Calculated properties

1. Au7Ag (Pmmm, #47): PET-MAD-S 1.6 (machine-learned potential) average volume per atom 17.8 A^3/atom
2. AgCu2Bi (F-43m): DFT (PBEsol) average volume per atom 17.3 A^3/atom
3. HfWN2 (P-6, #174), (0001) in-plane biaxial strain of +2.25%: PET-MAD-S 1.6 (machine-learned potential) average volume per atom 11.9 A^3/atom
4. Mg9Gd2Os4Zn8 (I-42m, #121): PBE+U average volume per atom 20.1 A^3/atom
5. MgAl2O4 spinel (Fd-3m, #227), (001) in-plane biaxial strain of -1.5%: PET-OMat-S (machine-learned potential) average volume per atom 9.6 A^3/atom; vs measured: unstrained MgAl2O4 (Fd-3m): volume = 9.45 Å³/atom (diffraction)
6. ScLuAl2O6 (P21/c, #14): r2SCAN meta-GGA average volume per atom 11.1 A^3/atom
7. MgMnOS (Cm, #8), under uniaxial strain of +2.4% in the [100] direction: CHGNet 0.3.0 (machine-learned potential) average volume per atom 14.5 A^3/atom
8. VReS4 (P-6m2, #187), external pressure of 2 GPa: rev-vdW-DF2 average volume per atom 16.2 A^3/atom
9. W3ReS2Se6 (P3m1, #156): PBE+D3(BJ) average volume per atom 19.0 A^3/atom
10. Al3B5N8 (P3m1, #156), external pressure of 1 GPa: PBE+D3(BJ) average volume per atom 9.8 A^3/atom
11. WMoO6 (Cmm2, #35): PET-OMAD-S (machine-learned potential) average volume per atom 14.0 A^3/atom
12. RuCuAl (I4mm, #107): DFT (PBEsol) average volume per atom 12.9 A^3/atom